| compound | symmetry | case | method | remark | result | experimental value |
|---|---|---|---|---|---|---|
| trigonal BaGe2Si2 | P-3m1, no. 164 | - | DFT (r2SCAN) | - | V/N 24.5 A^3/atom | - |
| rhombohedral ordered Hg0.75Zn0.25S0.25Te0.75 | R3m, no. 160 | +1.2% biaxial strain parallel to (11-20) | Stillinger-Weber (force field) | - | V/N 30.3 A^3/atom | - |
| Sc6O | P-31m | at 1 GPa | hybrid DFT (HSE06) | - | lowest optical phonon frequency at Γ (imaginary shown as negative) 147.0 cm⁻¹ | - |
| orthorhombic Mo2NbTi | Imm2, no. 44 | cell parameters taken from NbWMo2 | HSE12s | - | calculated band gap E_g 0.00 eV | - |
| orthorhombic Ag2CaGeS4 | I222, no. 23 | ε_[100] = -0.75%, uniaxial | SevenNet-0 (machine-learned potential) | - | lowest optical phonon frequency at Γ (imaginary shown as negative) 46.11 cm⁻¹ | - |
| tetragonal ordered Cs0.5K0.5LiTe | P4mm, no. 99 | - | DFT (PBEsol) | - | static relative permittivity 9.0 | - |
| Mg2Si | Fm-3m | +2% uniaxial strain along [111] | vdW-DF3-opt2 | doubtful: the gap is so narrow that the bands may be crossed or inverted | calculated band gap E_g 0.13 eV | unstrained Mg2Si (Fm-3m): band gap = 0.77 eV (extrapolated to 0 K) |
| monoclinic GePdS4 | P2/m, no. 10 | - | optPBE-vdW | - | lowest optical phonon frequency at Γ (imaginary shown as negative) 121.8 cm⁻¹ | - |
| trigonal ordered Ga0.5Al1.5NAs | P3m1, no. 156 | - | DFT (r2SCAN) | without LO-TO splitting | highest phonon wavenumber at q = 0 (without LO–TO splitting) 698 cm⁻¹ | - |
| TiAgInSn | Pmmm | on the lattice of ZrAgInSn | DFT (PBEsol) | - | λ 0.423; mean free path of electrons at 300 K 6.418 nm | - |
| tetragonal CoIn2Sc3 | P4/mmm, no. 123 | +1.2% biaxial strain parallel to (110) | DFT (PBEsol) | without LO-TO splitting | highest phonon wavenumber at q = 0 (without LO–TO splitting) 264 cm⁻¹ | - |
| rhombohedral BiSbZr2 | R3m, no. 160 | uniaxial [0001] strain of -2.25%, laterally clamped | DFT (r2SCAN) | - | ⟨d_NN⟩ 2.886 Å; smallest first-neighbour distance of zirconium 2.836 Å; maximum first-shell bond length around zirconium 3.038 Å | - |
| tetragonal GaNaS2 | I4/mcm, no. 140 | - | PET-OMat-S (machine-learned potential) | - | formation energy per atom -0.89 eV per atom | - |
| orthorhombic ordered TlOCl0.5I0.5 | Pmm2, no. 25 | +1.2% biaxial strain parallel to (001) | r²SCAN+D3(BJ) | - | lowest optical phonon frequency at Γ (imaginary shown as negative) 26.99 cm⁻¹ | - |
| BaZrV2O8 | P-3m1 | - | hybrid DFT (HSE06) | - | calculated E_g^dir 4.622 eV | - |
| hexagonal AsHfNbP | P63mc, no. 186 | - | DFT (PBEsol) | - | V/N 17.5 A^3/atom | - |
| cubic Ca3F8Pb | Pm-3m, no. 221 | - | DFT (PBEsol) | - | polycrystalline longitudinal sound velocity 5.267 km/s; v_t (polycrystal) 2.734 km/s; Θ_D (elastic) 375.8 K | - |
| cubic MgRh4Sc | F-43m, no. 216 | - | PET-OMAD-S (machine-learned potential) | - | lowest optical phonon frequency at Γ (imaginary shown as negative) -29.36 cm⁻¹ | - |
| Au4Ag | I4/mmm | - | DFT (LDA) | - | formation energy per atom -0.02 eV per atom | - |
| LaEr2Ga | P4/mmm | - | r²SCAN+SOC | - | magnetic moment per atom 1.46 Bohr magnetons per atom | - |
| rhombohedral MgPb4S5 | R-3m, no. 166 | - | DFT (PBEsol) | without LO-TO splitting | highest phonon wavenumber at q = 0 (without LO–TO splitting) 276 cm⁻¹ | - |
| stannite Cu2HgS4Sn | - | +1.5% biaxial strain parallel to (001) | hybrid DFT (HSE06) | - | calculated E_g^dir 0.722 eV; strain energy E_s 2.380 meV per atom; avg. in-plane stress (+ = tension) 1.178 GPa | unstrained Cu2HgS4Sn (I-42m): band gap = 0.83 eV (powder, UV/Vis/NIR diffuse reflectance) |
| monoclinic Au2GeS2Se2Sr | C2, no. 5 | cell parameters taken from SrAg2GeS2Se2 | DFT (r2SCAN) | - | lowest optical phonon frequency at Γ (imaginary shown as negative) 23.40 cm⁻¹ | - |
| tetragonal ordered Sc0.5In0.5N | P4/nmm, no. 129 | - | SevenNet-0 (machine-learned potential) | - | formation energy per atom -0.83 eV per atom | - |